DFT-HSE06 run on β-beryllium monoxide finished: calculated smallest direct gap = 9.136 eV [experiment: BeO (wurtzite, P63mc): band gap 10.6 eV]
r²SCANh run on ScInZnSe3 (Cmcm, no. 63), +1% (010) biaxial strain finished: calculated smallest direct gap = 2.027 eV, energy relative to the unstrained cell = 1.352 meV/atom, mean in-plane stress, positive in tension = 0.859 GPa
M06 run on NaHf2N3 (P-3m1) finished: calculated smallest direct gap = 4.562 eV
DD-RSH-CAM run on CsKTe (F-43m) finished: calculated smallest direct gap = 3.852 eV